Calculated properties

Compound & Space group & System & Functional & Remark & Result & experiment \\
\hline
LiSbTi2S6 & R3 & - & DFT-r2SCAN & doubtful: it includes the strain energy of another functional's geometry & E_f -1.17 eV atom⁻¹ & - \\
EuZn2Ge2 & P4/nmm & (110)-plane biaxial strain: +1.5% & DFT-PBEsol & - & V/N 19.3 A^3/atom & - \\
cubic BaTiO3 & Pm-3m & -1.2% biaxial strain in the (001) plane & DFT-PBEsol & - & CBM effective mass 0.56 mₑ & unstrained BaTiO3 (phase not stated): electron mass = 10 m_e (smallest effective mass, slightly oxygen-deficient) \\
monoclinic zinc tungstate & - & - & DFT-PBE & doubtful & mh* (harmonic average over directions) 1.727 mₑ & - \\
PbZnS2 & R-3m & (0001)-plane biaxial strain: -3% & rev-vdW-DF2 & - & V/N 24.8 A^3/atom & - \\
LuTlPI & R3m & (0001)-plane biaxial strain: -1.2% & PBE+D3(BJ) & - & lattice parameter a 3.994 Å; lattice constant c 25.64 Å; volumetric mass density 7.555 g/cm3; mean nearest-neighbour distance 2.845 Å; minimum first-shell coordination distance d_min of Lu 2.656 Å; longest center-to-vertex distance in the Lu coordination polyhedron 2.656 Å & - \\
MgCaO2 & R-3m & (11-20)-plane biaxial strain: +2% & CHGNet 0.3.0 (machine-learned potential) & - & strain energy 5.457 meV/atom; average in-plane stress (tensile positive) 3.655 GPa & - \\
BaCu2PAs & P4mm & - & DFT-r2SCAN & - & V/N 23.8 A^3/atom & - \\
B1 aluminum nitride & - & - & DFT-PBEsol & without LO-TO splitting & highest Γ-point phonon frequency 476 cm-1 & AlN (F-43m): highest zone-centre phonon = 646 cm⁻¹ (film, infrared spectroscopic ellipsometry) \\
ordered SnS1.5Se0.5 & P3m1 & lattice parameters set to Zr2S3Se values & r2SCAN+rVV10 & - & calculated energy gap 0.98 eV & - \\
Ti2CSi & R-3m & (0001)-plane biaxial strain: -1.6% & SevenNet-l3i5 (machine-learned potential) & - & V/N 12.7 A^3/atom & - \\
Y2AlGaO6 & R3 & - & MACE-MPA-0 (machine-learned potential) & - & E_f -2.98 eV atom⁻¹ & - \\
W2MoVS8 & Pmm2 & -1% uniaxial deformation along [001] & vdW-DF-C09 & - & calculated energy gap 0.00 eV & - \\
Al2NP & R3m & - & DFT (LDA) & - & K0 117 GPa & - \\
Bi3SbSe3Te3 & Pm & - & PBE+D3(BJ) & - & V/N 30.3 A^3/atom & - \\
ordered Zr0.75Ti0.25N & Imma & - & PET-OMAD-S (machine-learned potential) & - & E_f -1.93 eV atom⁻¹ & - \\
LaBa3Ru2O9 & P63/mmc & - & DFT-PBE & - & electronic density of states near the Fermi level (within about 0.4 eV) 0.364 states/eV per atom; near-EF spin polarization -46.11 %; largest atomic spin magnetic moment 0.735 Bohr magnetons & ordered moment = 1.3 μB (for Ru, at 1.5 K, by neutron powder diffraction, on a polycrystal) \\
MgGeN2 & P3m1 & - & GW (G₀W₀@PBE) & - & calculated Eg^dir 1.004 eV & MgGeN2 (Pna21): band gap = 4.28 eV (film, optical transmittance) \\
ordered W0.5Mo0.5SeTe & P3m1 & at 4.5 GPa & GW (G₀W₀@PBE) & doubtful & calculated Eg^dir 1.644 eV & - \\
ordered Zr0.25Hf0.75O2 & I-42d & - & MS2 & doubtful: it includes the strain energy of another functional's geometry & ΔE relative to the P-4m2 configuration 0.370 meV/atom & - \\
FeCo2Si & Fm-3m & -0.5% biaxial strain in the (001) plane & DFT-PBEsol & - & Fermi-surface average of vF 2.634 10⁵ m/s; largest atomic spin magnetic moment 2.663 Bohr magnetons; strain energy 0.356 meV/atom; average in-plane stress (tensile positive) -0.716 GPa & unstrained FeCo2Si (L2_1 full Heusler, Fm-3m): ordered moment = 2.6 μB (for Fe, 300 K, XMCD at L2) \\
Ruddlesden-Popper strontium orthostannate & I4/mmm & (100)-plane biaxial strain: -1% & B3LYP & - & calculated energy gap 5.05 eV & unstrained Sr2SnO4 (Cmce): optical gap = 4.6 eV (roughly, at an unstated temperature, by optical absorption) \\
GeZrO4 & Pmn2_1 & - & DFT-r2SCAN & - & E_f -2.73 eV atom⁻¹ & - \\
SnWSeTe3 & P3m1 & at 3 GPa & DFT-r2SCAN & - & electronic density of states near the Fermi level (within about 0.2 eV) 0.388 states/eV per atom & - \\
rutile zinc fluoride & P4_2/mnm & - & PET-OMat-S (machine-learned potential) & - & V/N 12.2 A^3/atom & volume = 11.55 Å³/atom (diffraction) \\
ScHf2TaO8 & I-4 & - & MACE-MPA-0 (machine-learned potential) & - & elastic stiffness coefficient c11 372.8 GPa; elastic stiffness coefficient c12 132.0 GPa; elastic stiffness coefficient c13 76.50 GPa; elastic stiffness coefficient c33 286.5 GPa; elastic stiffness coefficient c44 7.86 GPa & - \\
GaLu3O6 & R3 & - & MACE-MPA-0 (machine-learned potential) & - & Voigt–Reuss–Hill shear modulus 68.47 GPa; E_Hill 179.4 GPa; elastic stiffness coefficient c11 280.9 GPa; elastic stiffness coefficient c12 141.3 GPa; elastic stiffness coefficient c13 99.39 GPa; elastic stiffness coefficient c33 207.8 GPa & - \\
cubic SRO & Pm-3m & at 5 GPa & DFT-HSE06 & - & largest atomic spin magnetic moment 1.102 Bohr magnetons & SrRuO3 (Pnma): ordered moment = 1.4 μB (for Ru, at a low temperature, by neutron diffraction, on a powder) \\
Pb3SiS8 & R-3m & (0001)-plane biaxial strain: +0.8% & PET-MAD-S 1.6 (machine-learned potential) & - & V/N 24.9 A^3/atom & - \\
BaPbTi2O6 & I4mm & (110)-plane biaxial strain: +2% & DFT-PBE & - & static relative permittivity 47.0 & - \\
Ba2TiSnO6 & P4/mmm & (001)-plane biaxial strain: -1.5% & rigid-ion Morse (force field) & - & V/N 13.2 A^3/atom & - \\
InS & C2/m & - & PBE+D3(BJ) & - & minimum first-shell coordination distance d_min of In 2.550 Å; longest center-to-vertex distance in the In coordination polyhedron 2.773 Å & - \\